Simulation summary

- Ti2ZrPb3O9 (space group Pmm2): LAK average volume per atom 14.2 A^3/atom
- VNbO5 (space group Cm), -0.8% biaxial strain in the (001) plane: PET-OMat-S (machine-learned potential) average volume per atom 13.7 A^3/atom
- C1b SnPtMn: LAK net spin moment 1.24 Bohr magnetons per atom [observed: net moment = 1.14 μB/atom]
- TaVSe4 (space group P-6m2), +1.6% biaxial strain in the (0001) plane, other dimensions held: DFT (PBEsol) calculated band gap E_g 0.00 eV
- Nb2CN (space group P4/nmm): DFT (PBE) D(E) averaged from about 0.2 eV below to about 0.2 eV above E_F 0.420 states/eV per atom
- ordered BaZr0.5Ti0.5O3 (space group Amm2): HSE06 hybrid DFT calculated band gap E_g 4.28 eV [observed: BaZr0.5Ti0.5O3 (alloy, Pm-3m): band gap = 3.3 eV (diffuse reflectance)]
- AlCuSi2O6 (space group C2/c): MACE-MPA-0 (machine-learned potential) bulk modulus K 58 GPa
- Ti2Hf2CN3 (space group Cm), -0.8% biaxial strain in the (001) plane: DFT (PBEsol) calculated band gap E_g 0.00 eV
- silver tellurite (space group C2/m), -3% uniaxial strain along [100]: DFT (PBE) (remark: doubtful: it relaxed to a cell whose proportions differ from the given one's by over 8%) calculated band gap E_g 0.96 eV
- YScN2 (space group P4/mmm): DFT (PBEsol) (remark: without LO-TO splitting) top zone-centre optical mode 525 1/cm
- Na6SiWO8 (space group P2), +1% biaxial strain in the (100) plane: DFT-LDA CBM effective mass 3.48 m_e
- Sn3Sr2BaO9 (space group P4/mmm), -0.8% biaxial strain in the (001) plane: DFT (PBEsol) strain along the (001) plane normal 0.453 %